| crystal | space group | system | theory | volume [Å³ per atom] | measured |
|---|---|---|---|---|---|
| TiTaN2 | P3m1 | - | GGA-PBEsol | 12 | - |
| W3Ni | Pm-3m | - | GGA-PBEsol | 14 | - |
| HfSi2GeO8 | Cm | - | GGA-PBE | 11 | - |
| cubic perovskite lanthanum aluminate | - | uniaxial strain ε = -3% along [110] | PET-OMAD-S (machine-learned potential) | 11 | unstrained LaAlO3 (Pm-3m): volume 11.11 Å³/atom (diffraction) |